DFT (PBEsol) predicts that the lutetium yttrium tantalum oxide LuYTa2O8 (P2) has a calculated bandgap of 4.06 eV.
DFT (PBEsol) gives Li2TaNbO6 (Pmm2) a mean atomic volume of 12.3 Å³/atom.
PET-MAD-S 1.6+D3(BJ) (machine-learned potential) gives AlB7P8 (Pmm2) a ΔHf of 0.03 eV atom⁻¹.
MEAM (force field) predicts that Pt2Mo-type VNi2 (Immm) (-1% biaxial strain in the (100) plane) (remark: doubtful: it relaxed to a cell whose proportions differ from the given one's by over 8%) has a mean atomic volume of 12.0 Å³/atom. Measurements on unstrained VNi2 (Immm) find a volume of 11.57 Å³/atom (diffraction).
DFT (PBEsol) gives the zirconium vanadium nitride Zr2VN3 (P-6m2) an electronic DOS in a window of about ±0.2 eV centered on the Fermi energy of 0.625 states/eV per atom.
DFT (PBEsol) predicts that the manganese iron aluminum arsenide MnFeAlAs (P21) (ε_[100] = +1%, uniaxial) has a mean atomic volume of 12.6 Å³/atom.
DFT (PBEsol) gives LaSO (Cmce) (-2.25% isotropic strain within the (001) plane) an E_strain of 10.53 meV per atom and an average in-plane stress (tensile positive) of -4.042 GPa.
DFT (PBEsol) predicts that sodium lanthanum titanate (I-42m) has a lowest zone-center optical phonon frequency (negative if imaginary) of -63.69 1/cm, a relative permittivity εr (electronic contribution, averaged over directions) of 6.612, a long-wavelength index of refraction (isotropic average) of 2.571 and a Δn (ne − no) of 0.023.
DFT (PBEsol) gives rock-salt zinc monosulfide (Fm-3m) an energy difference ΔE with respect to the zincblende phase of 271.4 meV per atom.
MACE-MPA-0 (machine-learned potential) gives the strontium hafnium niobium oxide Sr3Hf2NbO9 (P4/mmm) a mean atomic volume of 14.0 Å³/atom.
PET-MAD-S 1.6 (machine-learned potential) gives the Mo-Ag compound MoAg (Cmmm) ([010]–[100] shear strain: +1.5%) a lowest zone-center optical phonon frequency (negative if imaginary) of 57.72 1/cm.
PBE+D3(BJ) gives Ga3PAs2 (Cm) (ε_[001] = -2.4%, uniaxial) a mh* (harmonic average over directions) of 0.155 m_e, an E_strain of 3.885 meV per atom and a uniaxial stress (tension positive) of -2.265 GPa.
r2SCAN meta-GGA gives fcc cobalt metal a total magnetic moment per atom of 1.82 μB per atom. Experiment gives Co (Fm-3m) a saturation moment per atom of 1.7 μB (fcc, approximate value).
DFT (PBE) gives Ga3AlP3As (Cm) (+1% isotropic strain within the (001) plane) a mh* (harmonic average over directions) of 0.199 m_e, an E_strain of 1.779 meV per atom and an average in-plane stress (tensile positive) of 1.404 GPa.
DFT-LDA predicts that Sn2GeSe6 (P-31m) has a mean atomic volume of 23.8 Å³/atom.
rev-vdW-DF2 predicts that HgAsNI2 (Amm2) (at 1.5 GPa) has a mean atomic volume of 29.2 Å³/atom.
DFT (PBE) predicts that Ba2ZrTiO6 (P4mm) (+2% biaxial strain in the (001) plane, other dimensions held) has a calculated smallest valence-to-conduction band gap at the same k-point of 2.291 eV.
r2SCAN meta-GGA predicts that Al2SiO5 (C2/c) has a calculated smallest valence-to-conduction band gap at the same k-point of 6.314 eV. Measurements on Al2SiO5 (Pnma) find a band gap of 9.1 eV (single crystal, XPS valence edge plus core-level electron energy loss onset).
DFT-LDA predicts that the indium gallium aluminum oxide In2GaAlO6 (R3) has a ΔHf of -2.34 eV atom⁻¹.
DFT (PBE) gives the Ta-W-Co compound TaWCo6 (P-6m2) (+2% isotropic strain within the (10-10) plane) (remark: doubtful) an E_strain of 12.55 meV per atom.
DFT (PBEsol) gives the yttrium gallium indium nitride YGa3InN5 (Imm2) a me* of 0.36 m_e.
HSE06@PBE predicts that a two-dimensional (2D) nanosheet of tin(II) sulfate (+1% in-plane biaxial strain) has a calculated smallest valence-to-conduction band gap at the same k-point of 5.597 eV.
PET-OMat-S (machine-learned potential) predicts that Mg2Cd4S5Se (P3m1) (remark: without LO-TO splitting) has a top zone-centre optical mode of 362 1/cm.
DFT (PBEsol) predicts that monoclinic HfO2 (P21/c) (+3% biaxial strain in the (100) plane) has a me* of 1.16 m_e.
DFT (PBEsol) predicts that titanium(IV) oxide (P6222) has a calculated smallest valence-to-conduction band gap at the same k-point of 3.397 eV. When TiO2 (anatase, I41/amd) is measured, the smallest direct gap is 3.5 eV.
HSE06@PBE gives a two-dimensional (2D) nanosheet of Sn3SeS5 (remark: doubtful) an electron affinity (EA) of 4.85 eV.
DFT (PBE) gives the indium gallium aluminum phosphide InGaAlP3 (Imm2) (-2% isotropic strain within the (001) plane) (remark: without LO-TO splitting) a top zone-centre optical mode of 431 1/cm.
MACE-MPA-0 (machine-learned potential) predicts that Ba2TaSnO6 (P4/mmm) (remark: without LO-TO splitting) has a top zone-centre optical mode of 554 1/cm.
DFT (PBEsol) gives the Mo-Rh compound MoRh9 (P-6m2) a ΔHf of -0.01 eV atom⁻¹.
DFT (PBEsol) predicts that the hafnium zirconium titanium nitride HfZr2Ti2N5 (R-3m) (-0.8% isotropic strain within the (0001) plane) has a lattice parameter along the a axis of 3.103 angstrom, a c-axis lattice parameter of 38.26 angstrom, a calculated density of 8.223 g/cc, an avg. NN distance rNN of 2.180 angstrom, a shortest Hf nearest-neighbour distance of 2.209 angstrom and a longest Hf bond length in the first coordination shell of 2.209 angstrom.
rev-vdW-DF2 gives WMoSe2Te2 (P-6m2) a me* of 0.70 m_e.
rev-vdW-DF2 predicts that PtBrCl (Cc) (+0.5% isotropic strain within the (010) plane) has a me* of 0.59 m_e.